DFT results

We ran GGA-PBE on the TiNbGe4 (110) surface in #22 (d_slab = 6.6 Å) and found that its WF is 4.34 eV.

We ran GGA-PBE on NaLiO8Cl2 in #38 and found that its crystallographic density D_x is 2.309 g/cc, its mean nearest-neighbour (NN) spacing is 1.595 Å, its unit-cell parameter b is 6.817 Å and its average distance from Li to its 8 nearest neighbors is 2.498 Å.

We ran GGA-PBE on a neutral Y vacancy in YNbC2 in R-3m (28-atom cell) and found that its N(E) within ~0.4 eV of E_F is 0.341 states/eV per atom.

Experiment gives LiI (Fm-3m) a volume of 27.00 Å³/atom (diffraction). When lithium iodide in #225 is calculated with MACE-MPA-0 (machine-learned potential), the V/N is 27.7 A^3/atom.

When the NaMo3Se3 (0001) surface in #176 (d_slab = 9.0 Å) is calculated with GGA-PBE, the IP is 4.47 eV.

When TiVO4 in #65 is calculated with DFT-LDA, the N(E) within ~0.2 eV of E_F is 0.499 states/eV per atom, the spin polarisation of the electronic states near the Fermi level is 98.13 % and the max. atomic spin moment m_s is 1.036 Bohr magnetons.

We ran MACE-MPA-0 (machine-learned potential) on Ba2SrCaNb4O12 in #139 and found that its V/N is 13.8 A^3/atom.

When the (001) surface of HfSnO4 in P21/c (8.0 Å film) is calculated with GGA-PBEsol, the EA is 4.26 eV.

When the Zr3Al (111) surface in #221 (d_slab = 5.1 Å) is calculated with r²SCAN (remark: doubtful: it includes the strain energy of another functional's geometry), the surface formation energy is 1.79 J m-2.

We ran DFT-LDA on the PtNiTe2 (11-20) surface in #160 (d_slab = 5.8 Å) and found that its WF is 4.96 eV.

We ran DFT-LDA on a (110) thin film of Cr2Al (about 8 Å thick, with thallium in place of the outermost aluminum) and found that its WF is 4.86 eV.

When a 2D sheet of Ga6Te3Se2S is calculated with GGA-PBE (remark: doubtful), the EA is 4.41 eV.

As measured, the (110) surface of AlSb (F-43m) has an electron affinity of 3.6 eV (single crystal, (110) face, 300 K). When the B3 aluminum antimonide (110) surface (d_slab = 10.9 Å) is calculated with TPSS, the EA is 4.36 eV.

We ran GGA-PBEsol on the (11-20) surface of In5P3As2 in R3m (4.2 Å film) and found that its IP is 5.27 eV.

We ran GGA-PBEsol on the epsilon-iron monosilicide (001) surface (d_slab = 4.4 Å) and found that its max. atomic spin moment m_s is 1.874 Bohr magnetons.

When a neutral vacant Si site in ordered Ge0.5Si0.5O2 in #65 (24-atom cell, μ_i = μ_i(pure element)) is calculated with MACE-MPA-0 (machine-learned potential), the defect formation enthalpy ΔH_f is 13.44 eV.

We ran GGA-PBEsol on WTe2MoO12 in #123 (remark: doubtful: the gap is so narrow that the bands may be inverted) and found that its directional harmonic mean hole mass ⟨1/m_h*⟩⁻¹ is 1.457 m_e.

We ran GGA-PBE on the zincblende indium bismuthide (110) surface (d_slab = 9.7 Å) and found that its mean nearest-neighbour (NN) spacing is 2.951 Å, its z_max − z_min of the slab's atomic positions is 7.934 Å and its min. internuclear distance is 2.942 Å.

When a neutral vacant Zr site in HfTiZr2O8 in #121 (cell size N_atoms = 24) is calculated with GGA-PBEsol, the average nearest-neighbor outward relaxation at the defect site is 0.217 Å and the maximum host-atom displacement is 0.345 Å.

We ran DFT-LDA on a neutral W-on-S antisite (next to 3 W) in a sheet of W2MoS6 (27-atom cell) (remark: doubtful) and found that its EA is 4.76 eV.

We ran GGA-PBEsol on a Co dopant on a Cr site in a sheet of Cr2F3Cl3 (with 12.5% cobalt) and found that its net magnetic moment of the simulation cell (spin only) is 21 Bohr magnetons and its max. atomic spin moment m_s is 2.700 Bohr magnetons.

We ran PBEsol+D3(BJ) on a sheet of rhombohedral Bi2Se3 in R-3m (1 layer) and found that its EA is 4.94 eV.

When the (110) surface of LiLu2Pt in Fm-3m (9.6 Å film) is calculated with r²SCAN, the N(E) within ~0.2 eV of E_F is 0.888 states/eV per atom.

When the SnGe2O6 (001) surface in #15 (d_slab = 10.6 Å) is calculated with GGA-PBEsol, the mean nearest-neighbour (NN) spacing is 1.823 Å, the z_max − z_min of the slab's atomic positions is 9.751 Å and the min. internuclear distance is 1.733 Å.